First-principles data

[PET-OMat-S (machine-learned potential)] Ag2InAlSe4 (space group I-4): mean atomic volume = 27.1 Å^3/atom
[SevenNet-l3i5 (machine-learned potential)] VRh (space group #65): mean atomic volume = 13.8 Å^3/atom [measured: VRh (P4/mmm): volume = 13.58 Å³/atom (diffraction)]
[MACE-MPA-0 (machine-learned potential)] AuGeAs2 (space group C2/m), +3% biaxial strain in the (100) plane: mean atomic volume = 22.2 Å^3/atom
[PET-OMAD-S (machine-learned potential)] Rb2Au2SeS (space group #38): mean atomic volume = 30.7 Å^3/atom
[r²SCAN-L] Ge5SSeTe3 (space group #8), (001) biaxial strain, ε = +2%: mean atomic volume = 27.1 Å^3/atom
[OFR2] CuPd2In (space group #225): mean atomic volume = 15.0 Å^3/atom
[PBEsol] La2Au3Zn (space group #25): mean atomic volume = 22.9 Å^3/atom
[PET-OMAD-S (machine-learned potential)] ordered Ta0.75Nb0.25W (space group #123): mean atomic volume = 16.5 Å^3/atom
[r2SCAN] ordered Sc0.5Ga0.5N (space group #156), [1-100] axis strained uniaxially by -1.5%: mean atomic volume = 12.9 Å^3/atom
[r2SCAN] B3N2As (space group #119): mean atomic volume = 8.2 Å^3/atom
[PBEsol] Mg3CdTe4 (space group P-43m), -1.5% uniaxial strain along [111]: mean atomic volume = 33.4 Å^3/atom
[PBEsol] BaMgTe2 (space group #8): mean atomic volume = 32.8 Å^3/atom
[MACE-MPA-0 (machine-learned potential)] CaLaPt4 (space group #216): mean atomic volume = 19.8 Å^3/atom
[PET-OMat-S (machine-learned potential)] NbRh (space group #10), P = 9 GPa: mean atomic volume = 15.4 Å^3/atom [measured: NbRh (P4/mmm) at ambient pressure: volume = 15.38 Å³/atom (diffraction)]
[r2SCAN] CuAu-type CuInS2, (100) biaxial strain, ε = +2%: mean atomic volume = 21.7 Å^3/atom [measured: unstrained CuInS2 (I-42d): volume = 21.04 Å³/atom (diffraction)]
[PBEsol] MgZrCuAg (space group #216): mean atomic volume = 17.2 Å^3/atom
[vdW-DF3-opt2] SrSb (space group #71): mean atomic volume = 38.6 Å^3/atom
[r2SCAN] CsNaH2I4 (space group #97): mean atomic volume = 37.6 Å^3/atom
[PBEsol] Hf4CuZn (space group #123): mean atomic volume = 18.6 Å^3/atom
[r2SCAN] SrCu2O2 (space group I41/amd), +1% uniaxial strain along [001]: mean atomic volume = 14.6 Å^3/atom
[r²SCAN+D3(BJ)] hexagonal Sb2Te, (0001) biaxial strain, ε = +3%: mean atomic volume = 32.4 Å^3/atom
[MACE-MPA-0 (machine-learned potential)] LuOsSi3 (space group #107): mean atomic volume = 17.0 Å^3/atom
[PBEsol] WAl (space group #63): mean atomic volume = 15.0 Å^3/atom
[HSE06] In3AlSbAs3 (space group #6): mean atomic volume = 28.5 Å^3/atom
[vdW-DF-cx] La2InSi2 (space group #71): mean atomic volume = 24.5 Å^3/atom
[r2SCAN] NbAl (space group #12): mean atomic volume = 16.7 Å^3/atom
[PET-OMAD-S (machine-learned potential)] Mg3MoP4 (space group Pmn21), +0.5% uniaxial strain along [100]: mean atomic volume = 23.5 Å^3/atom
[HSE06] HfCu4Au (space group F-43m): mean atomic volume = 13.9 Å^3/atom
[AM05] Sr3Ag2Cd2P4 (space group #164): mean atomic volume = 22.9 Å^3/atom
[PET-OMat-S (machine-learned potential)] In3GaNAs3 (space group Amm2): mean atomic volume = 24.6 Å^3/atom
[HSE06] HgGa4P4Se (space group #160), (0001) biaxial strain, ε = +1.5%: mean atomic volume = 22.3 Å^3/atom
[PET-MAD-S 1.6 (machine-learned potential)] ordered Ga0.5Al0.5As (space group #156), (0001) biaxial strain, ε = +0.5%: mean atomic volume = 23.1 Å^3/atom